compound & symmetry & case & theory & remark & result & experimental value \\
\hline
AuAl & P4/nmm & - & N12 & - & density of electronic states g(E) within roughly 0.4 eV on either side of the Fermi level 0.272 states/eV per atom & - \\
ordered Sr$_{0.75}$Ca$_{0.25}$Ag & P4/mmm & cadmium substituting for silver (CdAg), substituted fraction x = 1/16 & hybrid DFT (HSE06) & - & ΔE$_{sub}$ -0.05 eV & - \\
TaPt2SSe5 & Cm & neutral Se vacancy (site 1 of 5), 36-atom cell, from the pure elements & BEEF-vdW & doubtful: it includes the strain energy of another functional's geometry & energy of formation -0.10 eV & - \\
SbPS4 & C2221 & (110) surface, 5.4 Å film & DFT (LDA) & - & electron affinity 3.94 eV & - \\
Ruddlesden-Popper SrSm$_2$Al$_2$O$_7$ & - & - & hybrid DFT (HSE06) & doubtful: the run may have ended in a false, metastable or unconverged electronic or spin state & calculated max. energy gap near E$_F$ 1.699 eV; calculated gap between the highest occupied and lowest unoccupied levels 0.000 eV & - \\
NbW$_2$Mo$_3$Co$_7$ & R3m & neutral cobalt on the niobium site (CoNb), 52-atom cell, chemical potentials of the pure elements & DFT-PBEsol & - & energy of formation 0.81 eV & - \\
Mn$_3$Co$_2$Pt$_3$Ni$_4$ & P4mm & - & PET-OMat-S (machine-learned potential) & - & K$_0$ 142 GPa & - \\
HfZr2TiSi8 & Amm2 & Ta substituting for Zr, 1 in 8 & DFT (r2SCAN) & - & density of electronic states g(E) within roughly 0.4 eV on either side of the Fermi level 0.282 states/eV per atom & - \\
Ni$_3$Co$_2$Pt & Pm & - & BEEF-vdW & doubtful: it includes the strain energy of another functional's geometry & ΔE$_{mix}$ vs. P2/m NiPt and P2/m NiCo 6.712 meV atom⁻¹ & - \\
ZnP$_2$ & Pna2$_1$ & - & MACE-MPA-0 (machine-learned potential) & - & K$_0$ 75 GPa & ZnP2 (P41212): bulk modulus = 63.6 GPa (single crystal, ultrasonic velocities) \\
Al5P4Sb & I-4 & S substituting for P, 1 in 16 & DFT (r2SCAN) & - & lattice parameter along the a axis 8.850 Å; lattice parameter c 5.611 Å; average bond length at the dopant site (4 nearest neighbors) 2.450 Å; relative change in volume per atom -0.403 % & - \\
Pt$_4$Ni$_5$ & I4/mmm & - & DFT (r2SCAN) & - & E$_{form}$ -0.10 eV/atom & - \\
In$_2$Ga$_4$Te$_5$Se & - & nanosheet & DFT (r2SCAN) & - & lattice parameter along the a axis 4.123 Å; unit-cell parameter b 24.22 Å; out-of-plane distance between the outermost atoms 5.388 Å & - \\
(0 0 1) Ag$_3$In surface & Pmmn & d$_{slab}$ = 10.2 Å & DFT-PBEsol & - & density of electronic states g(E) within roughly 0.2 eV on either side of the Fermi level 0.299 states/eV per atom & - \\
Sc$_6$CuTe$_2$ & P$\bar{6}$2m & - & DFT (r2SCAN) & - & E$_{form}$ -0.71 eV/atom & - \\
(11$\bar{2}$0) RbY$_2$TlS$_4$ surface & P$\bar{6}$m2 & d$_{slab}$ = 8.0 Å & HISS & - & electron affinity 1.74 eV & - \\
La$_2$OSe$_2$ & Cmc2$_1$ & - & hybrid DFT (HSE06) & doubtful: it includes the strain energy of another functional's geometry & E$_{form}$ -2.73 eV/atom & - \\
Ni$_2$Fe$_2$Co$_2$Pd & Pm & - & PBEsol+DMFT & - & maximum long-time d-shell magnetic moment in the paramagnetic phase 2.133 Bohr magnetons; maximum short-time (τ = 0) d-shell moment 2.537 Bohr magnetons & - \\
(0 0 1) La$_3$PAs$_2$ surface & Immm & d$_{slab}$ = 19.3 Å & DFT (r2SCAN) & - & average distance from each atom to its closest neighbor 3.011 Å; slab thickness between the outermost nuclei 17.30 Å; minimum interatomic distance 2.891 Å & - \\
Nb3WCN3 & P3m1 & (11-20) surface, 7.3 Å film & HSE12s & - & calculated band-gap energy 0.00 eV & - \\
BaWO4 & C2/c & Nb substituting for W, 1 in 4 & DFT-PBEsol & doubtful: it relaxed to a cell whose proportions differ from the given one's by over 8% & ΔE$_{sub}$ 1.14 eV & - \\
CsPd$_2$F$_5$ & C2/c & neutral hydrogen at an interstitial site (H$_\text{i}$), 32-atom cell, chemical potentials of the pure elements & hybrid DFT (HSE06) & doubtful: it includes the strain energy of another functional's geometry & energy of formation -4.20 eV & - \\
LaPd$_4$Ga & Cmmm & zinc substituting for gallium (ZnGa), substituted fraction x = 1/6 & DFT-PBEsol & - & density of electronic states g(E) within roughly 0.4 eV on either side of the Fermi level 0.346 states/eV per atom & - \\
CaSnO3 & P21/c & neutral Ca vacancy, 40-atom cell & DD-r2SCANH & - & calculated max. energy gap near E$_F$ 2.209 eV; calculated gap between the highest occupied and lowest unoccupied levels 1.764 eV; total spin moment m$_s$ of the cell 2 Bohr magnetons; maximum spin magnetic moment on a single atom 0.787 Bohr magnetons & undoped CaSnO3 (Pnma): band gap = 4.4 eV (powder, diffuse reflectance) \\
BaCu$_2$Al$_3$ & P6/mmm & - & DFT (r2SCAN) & - & density of electronic states g(E) within roughly 0.4 eV on either side of the Fermi level 0.340 states/eV per atom & - \\
TaAu$_5$ & P4/mmm & neutral gold vacancy defect (VAu) (site 3 of 3), supercell size: 24 atoms & hybrid DFT (HSE06) & - & density of electronic states g(E) within roughly 0.4 eV on either side of the Fermi level 0.393 states/eV per atom & - \\
(1 1 0) Mg$_2$Sc$_2$MnS$_6$ surface & C2/m & d$_{slab}$ = 15.7 Å & DFT (r2SCAN) & - & magnetic moment per atom 0.45 μB per atom & - \\
(1 1 0) Ca$_3$Mg$_4$Sc surface & P4/mmm & d$_{slab}$ = 8.0 Å & r2SCAN+D3(BJ) & - & work function φ 3.29 eV & - \\
Sc$_4$AsSeS$_2$ & Cmmm & - & PET-OMAD-S (machine-learned potential) & - & ΔE$_{mix}$ vs. Cmmm Sc$_4$AsSe$_3$ and Cmmm Sc$_4$AsS$_3$ 11.24 meV atom⁻¹ & - \\
1T-SnSe$_2$ & - & tellurium substituting for selenium (TeSe), substituted fraction x = 1/18 & rev-vdW-DF2 & - & calculated max. energy gap near E$_F$ 0.225 eV; calculated gap between the highest occupied and lowest unoccupied levels 0.225 eV & undoped SnSe2 (P-3m1): band gap = 1.02 eV \\
Ti3TaN & Pm-3m & neutral Ta vacancy, 40-atom cell, from the pure elements & WC & doubtful: it includes the strain energy of another functional's geometry & energy of formation 2.16 eV & - \\
FePt2Ni & I-4m2 & (100) surface, 7.4 Å film & HISS & - & calculated band-gap energy 0.00 eV & - \\